Calculated properties

AsNbP₃Ta₃ in Cm, no. 8 by DFT-PBE => volume 16.3 Å³/atom
In₃N₄Y in Pm3̄m, no. 221 by r²SCAN+rVV10 => volume 13.2 Å³/atom
4H-Ag in P63/mmc by DFT-PBEsol => volume 16.7 Å³/atom; vs experimental value: volume 18.04 Å³/atom (diffraction)
Na₄O₁₂SbTa₃ in P1̄, no. 2 by DFT-PBE => volume 12.0 Å³/atom
LiNaNbO₆Ta in Cm, no. 8 by DFT-PBE => volume 15.8 Å³/atom
Cs₂FI in R3̄m, no. 166 by SevenNet-0 (machine-learned potential) => volume 42.1 Å³/atom
CaNiPI in R3m by PBE+D3(BJ) => volume 23.5 Å³/atom
Al₅AsP₂Sb₂ in P1, no. 1 by MACE-MPA-0 (machine-learned potential) => volume 24.4 Å³/atom
Co₃NiSi₄ in R3, no. 146 by GFN1-xTB (tight binding) => volume 11.7 Å³/atom
Au₃MgZn₂ in P3̄m1, no. 164 by DFT-PBEsol => volume 16.0 Å³/atom
In₃S₄Tl in I4̄2m, no. 121 by optB86b-vdW => volume 25.2 Å³/atom
CdIn₄S₈Zn in F4̄3m, no. 216 by DFT (r2SCAN) => volume 22.4 Å³/atom